2H-copper aluminum oxide by PBEsol -> lowest optical phonon at the zone centre (negative if imaginary) 62.34 cm⁻¹
ordered CGe2.5Si2.5 (space group P3m1) by GFN1-xTB (tight binding) -> lowest optical phonon at the zone centre (negative if imaginary) -48.49 cm⁻¹
CGeSi4 (space group Imm2), uniaxial [100] strain of +1.5% by SevenNet-l3i5 (machine-learned potential) (remark: doubtful: it relaxed to a cell whose proportions differ from the given one's by over 8%) -> volume 17.3 Å³ per atom
silver nitrite (space group Imm2) by r2SCAN (remark: without LO-TO splitting) -> highest zone-center phonon 1321 cm⁻¹
Ti (space group P6/mmm), +0.5% uniaxial strain along [11-20] by GFN1-xTB (tight binding) -> lowest optical phonon at the zone centre (negative if imaginary) -43.56 cm⁻¹
magnesium oxide, (111) biaxial strain, ε = +1.6% by PET-OMat-S (machine-learned potential) -> volume 9.9 Å³ per atom; vs experimental value: unstrained MgO (Fm-3m): volume = 9.33 Å³/atom (diffraction)
Au2AgIn2 (space group P3m1), under 2 GPa by r2SCAN+rVV10 (remark: doubtful) -> density of states within about 0.2 eV of the Fermi level 0.331 states/eV per atom
Ga2Al3P2As3 (space group Imm2), -3% biaxial strain in the (100) plane by PET-OMAD-S+D3(BJ) (machine-learned potential) -> volume 20.4 Å³ per atom